Calculated properties

Crystal & Symmetry & System & Method & Result & lab value \\
\hline
NbB2 & P63/mmc & - & DFT-PBEsol & calculated E$_{gap}$ 0.00 eV & NbB2 (P6/mmm): band gap 0 eV (a metal, no gap) \\
Co2Pt4AuPd & P4mm & - & EAM (force field) & atomic volume 14.1 A^3/atom & - \\
orthorhombic AuIn & Pnma, orthorhombic & uniaxial strain ε = +2.4% along [100] & DFT-PBEsol & electronic density of states near the Fermi level (within about 0.2 eV) 0.301 states/eV per atom; uniaxial stress (tension positive) 1.073 GPa & - \\
monoclinic CsSnH & P2$_1$/m, monoclinic & - & BEEF-vdW & CBM effective mass 0.17 m_0 & - \\